Q: What does HSEsol give for the (001) surface of scheelite-type NaO$_{4}$I (5.7-Å-thick slab)?
A: The ionization potential is 9.55 eV.

Task: estimate the DFT-PBE result for a neutral Mo antisite on the Re site (MoRe) in orthorhombic Re$_{2}$MoO$_{9}$ (space group No. 65) (calculated in a cell of 24 atoms) (remark: doubtful).
Answer: density of states within about 0.4 eV of the Fermi level 0.220 states/eV per atom

Task: estimate the DFT-PBEsol result for orthorhombic PtPdSi$_{2}$ (space group No. 31).
Answer: volume 14.8 Å³ per atom

Task: estimate the DFT-PBEsol result for a substitutional As impurity at the S site (AsS) (site 1 of 2) in a sheet of Hf$_{3}$S$_{5}$Se (20% As doping) (remark: doubtful).
Answer: work function 6.07 eV

Task: estimate the DFT-PBE result for tetragonal ScNi$_{2}$Si$_{2}$ (space group No. 139).
Answer: volume 14.0 Å³ per atom

In the lab, BaTaS3 (P63/mmc) shows a volume of 23.31 Å³/atom (diffraction).
Task: estimate the DFT-PBE result for hexagonal BaTaS$_{3}$ (space group No. 194).
Answer: volume 23.9 Å³ per atom

Task: estimate the PET-OMat-S (machine-learned potential) result for orthorhombic Cd$_{5}$SSe$_{4}$ (space group No. 44).
Answer: lowest optical phonon at the zone centre (negative if imaginary) 34.11 cm⁻¹

Task: estimate the DFT-PBE result for a substitutional Li impurity at the Au site (LiAu) in tetragonal W$_{2}$AuAl$_{5}$ (space group No. 123) (1/4 substitution).
Answer: density of states within about 0.4 eV of the Fermi level 0.251 states/eV per atom